Computed values

r2SCAN run on Fe4CoTe4 in #79 (remark: the magnetic order is undecided) finished: maximum atomic magnetic moment μ_max = 3.01 μB, magnetic polarization J = 0.00 T, Fermi-level spin polarization magnitude = 0.00 %
r2SCAN+U+rVV10 run on CuMgO4H4 in #2 finished: maximum atomic magnetic moment μ_max = 0.73 μB, magnetic polarization J = 0.00 T, energy advantage of parallel spin alignment over the best alternative arrangement = -2 meV per magnetic atom
r2SCAN run on Fe4As5Se3 in #1 finished: maximum atomic magnetic moment μ_max = 1.14 μB, magnetic polarization J = 0.01 T, Fermi-level spin polarization magnitude = 16 %, energy advantage of parallel spin alignment over the best alternative arrangement = -13 meV per magnetic atom
r2SCAN run on HfF3 in #62 finished: maximum atomic magnetic moment μ_max = 0.32 μB, magnetic polarization J = 0.00 T, energy advantage of parallel spin alignment over the best alternative arrangement = -19 meV per magnetic atom
r2SCAN run on CrTi2O6 in P42/mnm (remark: the magnetic order is undecided) finished: maximum atomic magnetic moment μ_max = 1.71 μB, magnetic polarization J = 0.26 T, energy advantage of parallel spin alignment over the best alternative arrangement = 6 meV per magnetic atom
r2SCAN run on Ca8Mn15SiBP15 in P1 finished: maximum atomic magnetic moment μ_max = 3.87 μB, magnetic polarization J = 0.08 T, energy advantage of parallel spin alignment over the best alternative arrangement = -377 meV per magnetic atom
r2SCAN+U run on MoCrO4 in #109 finished: maximum atomic magnetic moment μ_max = 2.41 μB, energy advantage of parallel spin alignment over the best alternative arrangement = 18 meV per magnetic atom
r2SCAN run on Fe2N in #58 finished: maximum atomic magnetic moment μ_max = 2.60 μB, magnetic polarization J = 0.00 T, Fermi-level spin polarization magnitude = 0.00 %, energy advantage of parallel spin alignment over the best alternative arrangement = -27 meV per magnetic atom [observed: Fe2N (Pbcn): ordered moment = 0.06 μB (for Fe, average moment per Fe); Fe2N (ζ, Pbcn): saturation moment per atom = 0.033 μB (0 K)]
PBEsol run on Co27Mn26Lu in #221 finished: maximum atomic magnetic moment μ_max = 2.77 μB, magnetic polarization J = 2.00 T, Fermi-level spin polarization magnitude = 80 %, energy advantage of parallel spin alignment over the best alternative arrangement = 39 meV per magnetic atom
r2SCAN run on BiAl2Ba7 in #36 finished: maximum atomic magnetic moment μ_max = 0.28 μB, magnetic polarization J = 0.00 T, energy advantage of parallel spin alignment over the best alternative arrangement = -8 meV per magnetic atom
r2SCAN+U run on Fe2Mg7O9 in #225 (remark: the magnetic order is undecided) finished: maximum atomic magnetic moment μ_max = 3.47 μB, magnetic polarization J = 0.54 T, energy advantage of parallel spin alignment over the best alternative arrangement = -1 meV per magnetic atom
r2SCAN run on Ni2Cu6O7 in #225 finished: maximum atomic magnetic moment μ_max = 1.59 μB, magnetic polarization J = 0.28 T, Fermi-level spin polarization magnitude = 57 %
PBE0 run on Ba7Ca8NiO32 in #1 (remark: the magnetic order is undecided) finished: maximum atomic magnetic moment μ_max = 1.67 μB, magnetic polarization J = 0.03 T
r2SCAN run on Sc9Co4Ga3 in P4/mmm finished: maximum atomic magnetic moment μ_max = 1.41 μB, magnetic polarization J = 0.00 T, Fermi-level spin polarization magnitude = 0.00 %, energy advantage of parallel spin alignment over the best alternative arrangement = -8 meV per magnetic atom
r2SCANh run on RuSr4O6 in #167 finished: maximum atomic magnetic moment μ_max = 1.21 μB, magnetic polarization J = 0.00 T, energy advantage of parallel spin alignment over the best alternative arrangement = -5 meV per magnetic atom
r2SCAN run on Y8Ru3Pd21 in Fm-3m (remark: the magnetic order is undecided) finished: maximum atomic magnetic moment μ_max = 0.50 μB, magnetic polarization J = 0.00 T, Fermi-level spin polarization magnitude = 0.00 %, energy advantage of parallel spin alignment over the best alternative arrangement = -4 meV per magnetic atom
r2SCAN run on PdNi8 in #139 finished: maximum atomic magnetic moment μ_max = 0.86 μB, magnetic polarization J = 0.75 T, Fermi-level spin polarization magnitude = 76 %, energy advantage of parallel spin alignment over the best alternative arrangement = 79 meV per magnetic atom
r2SCAN run on hexagonal Pt3U finished: maximum atomic magnetic moment μ_max = 1.74 μB, magnetic polarization J = 0.31 T, Fermi-level spin polarization magnitude = 78 %, energy advantage of parallel spin alignment over the best alternative arrangement = 14 meV per magnetic atom [observed: ordered moment = 0.02 μB (MgCd3 type, for U, approximate value, neutron diffraction)]
r2SCAN+rVV10 run on VHfS4 in #10 finished: maximum atomic magnetic moment μ_max = 1.15 μB, magnetic polarization J = 0.10 T, Fermi-level spin polarization magnitude = 96 %, energy advantage of parallel spin alignment over the best alternative arrangement = 4 meV per magnetic atom
r2SCAN run on Co4IrPd4 in P63/mmc (remark: the magnetic order is undecided) finished: maximum atomic magnetic moment μ_max = 2.18 μB, magnetic polarization J = 0.08 T, Fermi-level spin polarization magnitude = 3 %, energy advantage of parallel spin alignment over the best alternative arrangement = -1 meV per magnetic atom
r2SCAN+rVV10 run on SnV2Br6 in P-1 finished: maximum atomic magnetic moment μ_max = 2.48 μB, magnetic polarization J = 0.00 T, energy advantage of parallel spin alignment over the best alternative arrangement = -104.6 meV per magnetic atom
PBEsol run on Ru4HgPb3O14 in #166 (remark: the magnetic order is undecided) finished: maximum atomic magnetic moment μ_max = 0.18 μB, magnetic polarization J = 0.04 T, Fermi-level spin polarization magnitude = 1 %, energy advantage of parallel spin alignment over the best alternative arrangement = 1 meV per magnetic atom
r2SCAN+U run on Al2NiGeO6 in #33 finished: maximum atomic magnetic moment μ_max = 1.67 μB, magnetic polarization J = 0.00 T, energy advantage of parallel spin alignment over the best alternative arrangement = -1 meV per magnetic atom
r2SCAN run on Ir3Ni in #194 finished: maximum atomic magnetic moment μ_max = 0.97 μB, magnetic polarization J = 0.57 T, Fermi-level spin polarization magnitude = 27 %, energy advantage of parallel spin alignment over the best alternative arrangement = 34 meV per magnetic atom